When hexagonal tungstic oxide [P6/mmm] is calculated with BLYP, the elastic constant C33 is 536.1 GPa, the elastic constant C44 is 56.22 GPa, the Poisson's ratio (Hill average) is 0.238, the longitudinal speed of sound in a polycrystal is 7.173 km/s, the transverse speed of sound in a polycrystal is 4.203 km/s and the elastic Debye temperature is 554.5 K. When WO3 (phase not stated) is measured, the Debye temperature is 380 K (1 to 55 K, calorimetric, heat capacity).

We ran r²SCAN+D3(BJ) on HgMg3S2Se2 [P3m1] and found that its elastic constant C33 is 85.51 GPa, its elastic constant C44 is 14.82 GPa, its Poisson's ratio (Hill average) is 0.362, its longitudinal speed of sound in a polycrystal is 4.357 km/s, its transverse speed of sound in a polycrystal is 2.025 km/s and its elastic Debye temperature is 232.2 K.

We ran PBE+rVV10L on wurtzite CdSe [P63mc] and found that its elastic constant C33 is 76.27 GPa, its elastic constant C44 is 11.66 GPa, its Poisson's ratio (Hill average) is 0.371, its longitudinal speed of sound in a polycrystal is 3.489 km/s, its transverse speed of sound in a polycrystal is 1.581 km/s and its elastic Debye temperature is 172.2 K. Experiment gives it a C33 of 83.55 GPa (hexagonal, single crystal, 298 K), a C44 of 13.15 GPa (wurtzite, single crystal, 298 K, adiabatic), a Poisson's ratio of 0.37, a longitudinal speed of sound of 3.86 km/s (300 K), a transverse speed of sound of 1.622 km/s (polycrystal, 295 K, ultrasonic pulse-echo) and a Debye temperature of 182 K.

When Na₂BaNBr [P4/mmm] (using the Na₂BaNI cell parameters) is calculated with DFT-PBEsol, the elastic constant C33 is 73.58 GPa and the elastic constant C44 is 16.79 GPa.

We ran PBE+D3 on BP [R-3m] and found that its elastic constant C33 is 402.4 GPa and its elastic constant C44 is 145.4 GPa.

When CuAu-ordered In₀.₅Ga₀.₅P is calculated with DFT-PBEsol, the elastic constant C33 is 112.2 GPa, the elastic constant C44 is 52.43 GPa, the Poisson's ratio (Hill average) is 0.272, the Vickers hardness (empirical estimate) is 6.103 GPa, the longitudinal speed of sound in a polycrystal is 5.339 km/s and the transverse speed of sound in a polycrystal is 2.987 km/s.

We ran DFT-PBE on ScInGa₂O₆ [P3̄m1] and found that its elastic constant C33 is 251.0 GPa, its elastic constant C44 is 93.93 GPa, its Poisson's ratio (Hill average) is 0.307, its longitudinal speed of sound in a polycrystal is 7.025 km/s, its transverse speed of sound in a polycrystal is 3.708 km/s and its elastic Debye temperature is 542.5 K.

We ran DFT (LDA) on B₂NP [P3m1] and found that its elastic constant C33 is 682.4 GPa, its elastic constant C44 is 171.7 GPa, its Poisson's ratio (Hill average) is 0.158, its Vickers hardness (empirical estimate) is 30.40 GPa, its longitudinal speed of sound in a polycrystal is 12.41 km/s and its transverse speed of sound in a polycrystal is 7.905 km/s.

When hcp Ru [P63/mmc] is calculated with DFT-PBEsol, the elastic constant C33 is 714.2 GPa, the elastic constant C44 is 207.9 GPa, the Poisson's ratio (Hill average) is 0.238, the longitudinal speed of sound in a polycrystal is 7.116 km/s, the transverse speed of sound in a polycrystal is 4.172 km/s and the elastic Debye temperature is 581.2 K. Experimentally, Ru (P63/mmc) has a C33 of 624.2 GPa (hcp, single crystal, 298 K), a C44 of 181 GPa (hcp, 300 K), a Poisson's ratio of 0.245 (single crystal, Hill average of measured single-crystal constants), a longitudinal speed of sound of 6728 m/s, or 6.728 km/s (polycrystal, 293 K), a transverse speed of sound of 3740 m/s (hcp) and a Debye temperature of 600 K (hexagonal).

When gallia [R3̄] (using the Al₂O₃ cell parameters) is calculated with DFT-PBE, the elastic constant C33 is 364.8 GPa, the elastic constant C44 is 88.02 GPa, the Poisson's ratio (Hill average) is 0.330, the longitudinal speed of sound in a polycrystal is 8.036 km/s, the transverse speed of sound in a polycrystal is 4.051 km/s and the elastic Debye temperature is 645.0 K. As measured, unstrained Ga2O3 (C2/m) has a Debye temperature of 738 K. As measured, unstrained Ga2O3 (β, C2/m) has a Poisson's ratio of 0.295 (single crystal).

When BiScSTe₂ [R3m] is calculated with PBE+D3(BJ), the elastic constant C33 is 70.16 GPa, the elastic constant C44 is 32.75 GPa and the Poisson's ratio (Hill average) is 0.241.

We ran rVV10 on NbW₃Se₈ [P6̄m2] and found that its elastic constant C33 is 57.58 GPa, its elastic constant C44 is 12.52 GPa and its Poisson's ratio (Hill average) is 0.251.

We ran DFT-PBEsol on trigonal elemental selenium [P3₁21] (remark: doubtful: it relaxed to a cell whose proportions differ from the given one's by over 8%) and found that its elastic constant C33 is 105.3 GPa, its elastic constant C44 is 39.73 GPa and its Poisson's ratio (Hill average) is 0.224. In experiments on it, the C33 is 74.1 GPa (hexagonal, single crystal, 300 K), the C44 is 14.8 GPa (trigonal, single crystal, 298 K) and the Poisson's ratio is 0.27.

We ran DFT (LDA) on InBP2 [R3m] and found that its elastic constant C33 is 251.2 GPa, its elastic constant C44 is 42.98 GPa, its Poisson's ratio (Hill average) is 0.290, its Vickers hardness (empirical estimate) is 6.686 GPa, its longitudinal speed of sound in a polycrystal is 5.806 km/s and its transverse speed of sound in a polycrystal is 3.159 km/s.

When bismuth oxyselenide [I4/mmm] is calculated with PBE+D3(BJ), the elastic constant C33 is 124.2 GPa, the elastic constant C44 is 19.58 GPa, the Poisson's ratio (Hill average) is 0.315, the longitudinal speed of sound in a polycrystal is 3.728 km/s, the transverse speed of sound in a polycrystal is 1.937 km/s and the elastic Debye temperature is 242.8 K. Experiment gives Bi2O2Se (I4/mmm) a Poisson's ratio of 0.36, a longitudinal speed of sound of 3541 m/s and a transverse speed of sound of 1637 m/s.

We ran r²SCAN+rVV10 on anti-Ruddlesden–Popper Ca₄As₂O [I4/mmm] and found that its elastic constant C33 is 123.2 GPa, its elastic constant C44 is 42.08 GPa, its Poisson's ratio (Hill average) is 0.206, its longitudinal speed of sound in a polycrystal is 6.053 km/s, its transverse speed of sound in a polycrystal is 3.685 km/s and its elastic Debye temperature is 430.1 K.

When wurtzite aluminium antimonide is calculated with DFT-PBEsol, the elastic constant C33 is 110.7 GPa, the elastic constant C44 is 23.05 GPa, the Poisson's ratio (Hill average) is 0.276, the Vickers hardness (empirical estimate) is 4.311 GPa, the longitudinal speed of sound in a polycrystal is 4.699 km/s and the transverse speed of sound in a polycrystal is 2.616 km/s. Experiment gives AlSb (F-43m) a Poisson's ratio of 0.268 (isotropic average of measured elastic constants), a Knoop hardness of 4 GPa, a longitudinal speed of sound of 4.85 km/s (298 K) and a transverse speed of sound of 2.84 km/s.

We ran DFT-PBE on ordered Mg₀.₂₅Cd₀.₇₅ [P6̄m2] and found that its elastic constant C33 is 65.21 GPa, its elastic constant C44 is 8.98 GPa, its Poisson's ratio (Hill average) is 0.399, its longitudinal speed of sound in a polycrystal is 2.840 km/s, its transverse speed of sound in a polycrystal is 1.166 km/s and its elastic Debye temperature is 139.4 K.

We ran PBE+D3(BJ) on ZrSSe [P3m1] and found that its elastic constant C33 is 47.56 GPa and its elastic constant C44 is 13.39 GPa.

When Mg₂TiSiO₆ [R3] is calculated with DFT-PBE, the elastic constant C33 is 282.0 GPa, the elastic constant C44 is 79.85 GPa, the Poisson's ratio (Hill average) is 0.268, the longitudinal speed of sound in a polycrystal is 8.942 km/s, the transverse speed of sound in a polycrystal is 5.032 km/s and the elastic Debye temperature is 780.1 K.

When CsGeI3 [R3m] is calculated with DFT-PBEsol, the elastic constant C33 is 24.02 GPa, the elastic constant C44 is 11.06 GPa and the longitudinal speed of sound in a polycrystal is 2.519 km/s.

When ordered NaMg₀.₅Zn₀.₅ [P6₃/mmc] is calculated with DFT (LDA), the elastic constant C33 is 28.73 GPa and the elastic constant C44 is 7.93 GPa.

When ThSb2 [P4/nmm] is calculated with DFT-PBEsol, the elastic constant C33 is 108.3 GPa, the elastic constant C44 is 22.96 GPa, the Poisson's ratio (Hill average) is 0.325, the longitudinal speed of sound in a polycrystal is 3.668 km/s, the transverse speed of sound in a polycrystal is 1.869 km/s and the elastic Debye temperature is 203.9 K.

We ran DFT (LDA) on ordered In₀.₅Ga₀.₅N [P3m1] and found that its elastic constant C33 is 318.3 GPa, its elastic constant C44 is 59.12 GPa, its Poisson's ratio (Hill average) is 0.304, its Vickers hardness (empirical estimate) is 10.73 GPa, its longitudinal speed of sound in a polycrystal is 6.139 km/s and its transverse speed of sound in a polycrystal is 3.256 km/s.

When Ta2Nb3MoC6 [P3m1] is calculated with DFT-PBEsol, the elastic constant C33 is 568.0 GPa and the elastic constant C44 is 262.6 GPa.

When BaMg2Bi2 [P-3m1] is calculated with DFT-PBEsol, the elastic constant C33 is 59.54 GPa, the elastic constant C44 is 25.66 GPa, the Poisson's ratio (Hill average) is 0.238, the longitudinal speed of sound in a polycrystal is 3.294 km/s, the transverse speed of sound in a polycrystal is 1.932 km/s and the elastic Debye temperature is 198.2 K.

We ran DFT-PBEsol on rhombohedral caesium germanium chloride [R3m] (using the CsGeBr₃ cell parameters) and found that its elastic constant C33 is 9.64 GPa, its elastic constant C44 is 7.09 GPa, its Poisson's ratio (Hill average) is 0.121, its longitudinal speed of sound in a polycrystal is 1.908 km/s, its transverse speed of sound in a polycrystal is 1.253 km/s and its elastic Debye temperature is 127.5 K.

We ran DFT-PBE on LaMoGe₃ [P6₃/mmc] and found that its elastic constant C33 is 182.3 GPa, its elastic constant C44 is 65.68 GPa, its Poisson's ratio (Hill average) is 0.242, its longitudinal speed of sound in a polycrystal is 5.077 km/s, its transverse speed of sound in a polycrystal is 2.963 km/s and its elastic Debye temperature is 357.9 K.

When moissanite-6H (carborundum) (initial space group P63mc) is calculated with GFN1-xTB (tight binding), the elastic constant C33 is 450.3 GPa, the elastic constant C44 is 116.3 GPa, the energy relative to the wurtzite structure is -26.67 meV/atom, the Poisson's ratio (Hill average) is 0.228, the Vickers hardness (empirical estimate) is 20.49 GPa and the longitudinal speed of sound in a polycrystal is 11.43 km/s. Experimentally, it has a C33 of 553 GPa (6H), a C44 of 161 GPa (6H, single crystal), a Poisson's ratio of 0.17 (6H), a Vickers hardness of 25 GPa (6H, approximate value, substrate in annealed joint) and a longitudinal speed of sound of 13300 m/s (6H, 300 K, ultrasonic resonance).

When GaBNP [P3m1] is calculated with r²SCAN+D3(BJ)-ATM, the elastic constant C33 is 463.1 GPa, the elastic constant C44 is 93.55 GPa, the Poisson's ratio (Hill average) is 0.203, the Vickers hardness (empirical estimate) is 19.50 GPa, the longitudinal speed of sound in a polycrystal is 8.819 km/s and the transverse speed of sound in a polycrystal is 5.385 km/s.

We ran PBE+D3(BJ) on indium(II) telluride [P6₃/mmc] and found that its elastic constant C33 is 35.53 GPa and its elastic constant C44 is 9.03 GPa.

When wurtzite indium(III) phosphide is calculated with vdW-DF-C09, the elastic constant C33 is 124.7 GPa, the elastic constant C44 is 24.23 GPa, the Poisson's ratio (Hill average) is 0.300, the Vickers hardness (empirical estimate) is 4.466 GPa, the longitudinal speed of sound in a polycrystal is 4.722 km/s and the transverse speed of sound in a polycrystal is 2.522 km/s. In experiments on InP (F-43m), the Poisson's ratio is 0.36 and the longitudinal speed of sound is 5.13 km/s. In experiments on InP (cubic, F-43m), the Knoop hardness is 535 kgf/mm², or 5.25 GPa (298 K). In experiments on InP (zincblende, F-43m), the transverse speed of sound is 3.1 km/s (300 K).